Simulation summary

defect chalcopyrite CdGa2S4, external pressure of 6 GPa | GGA-PBEsol | directional harmonic mean hole mass ⟨1/m_h*⟩⁻¹ 0.379 m₀ | modulus of rigidity (Hill average) 25.94 GPa | E_VRH 69.04 GPa | elastic modulus C11 89.02 GPa | elastic modulus C12 48.80 GPa [experimental value: CdGa2S4 (I-4) at ambient pressure: hole mass 0.59 m_e (single crystal, 10 K, analysis of measured exciton spectra)]
B3 OZn | r²SCAN | directional harmonic mean hole mass ⟨1/m_h*⟩⁻¹ 0.512 m₀ [experimental value: OZn (P63mc): hole mass 0.59 m_e (overall value)]
C4Si3Ti [P-4m2], biaxially strained by +2% in the (001) plane | GGA-PBE (remark: doubtful) | directional harmonic mean hole mass ⟨1/m_h*⟩⁻¹ 0.687 m₀
SrAlGeH [P3m1] | GLLB-SC | directional harmonic mean hole mass ⟨1/m_h*⟩⁻¹ 1.473 m₀
K2PdC2 [P-3m1], +1.5% uniaxial strain along [0001] | GGA-PBEsol (remark: doubtful) | directional harmonic mean hole mass ⟨1/m_h*⟩⁻¹ 0.799 m₀
BeMgSe2 [P3m1] | mBJ | directional harmonic mean hole mass ⟨1/m_h*⟩⁻¹ 0.706 m₀
MgHgS2 [P-4m2], -1% biaxial strain in the (001) plane | GGA-PBE | directional harmonic mean hole mass ⟨1/m_h*⟩⁻¹ 0.361 m₀ | total energy per atom referenced to zero strain 0.789 meV atom⁻¹ | average in-plane normal stress (+ tensile, − compressive) -0.486 GPa
3R-AlCuO2, +1.5% [11-20] uniaxial strain, lateral dimensions fixed | GGA-PBEsol (remark: doubtful) | directional harmonic mean hole mass ⟨1/m_h*⟩⁻¹ 2.091 m₀ [experimental value: unstrained AlCuO2 (delafossite 3R, R-3m): hole mass 0.9 m_e (single crystal, in the basal plane, 300 K, ARPES)]
F2Hg [Fm-3m], external pressure of 6 GPa | TPSS | directional harmonic mean hole mass ⟨1/m_h*⟩⁻¹ 2.244 m₀
cubic Rb2Se | r²SCAN (remark: doubtful) | directional harmonic mean hole mass ⟨1/m_h*⟩⁻¹ 2.670 m₀
CdTe, -1% uniaxial strain parallel to [111] | revTPSS | directional harmonic mean hole mass ⟨1/m_h*⟩⁻¹ 0.182 m₀ | total energy per atom referenced to zero strain 0.525 meV atom⁻¹ | tension-positive uniaxial stress -0.466 GPa [experimental value: unstrained CdTe (F-43m): hole mass 0.72 mₑ (of the heavy hole)]
cubic diamond (C), biaxially strained by +1% in the (001) plane | GLLB-SC | directional harmonic mean hole mass ⟨1/m_h*⟩⁻¹ 0.333 m₀ [experimental value: C (diamond, Fd-3m): hole mass 1.1 m_e (single crystal, 1e+16 carriers per cm³, 300 K, type IIb, p-type, optical)]
T2-MgAl2C2 [P-3m1], +0.8% biaxial strain in the (11-20) plane | SCAN (remark: doubtful) | directional harmonic mean hole mass ⟨1/m_h*⟩⁻¹ 0.612 m₀
fluorite CeO2 | mBJ | directional harmonic mean hole mass ⟨1/m_h*⟩⁻¹ 1.615 m₀
half-Heusler TiRhSb [F-43m] | LDA | directional harmonic mean hole mass ⟨1/m_h*⟩⁻¹ 0.694 m₀ | modulus of rigidity (Hill average) 61.60 GPa | E_VRH 164.5 GPa | elastic modulus C11 239.6 GPa | elastic modulus C12 130.1 GPa
C2CaCdO6 [R-3], at the lattice parameters of CaMgC2O6 | GGA-PBEsol | directional harmonic mean hole mass ⟨1/m_h*⟩⁻¹ 1.671 m₀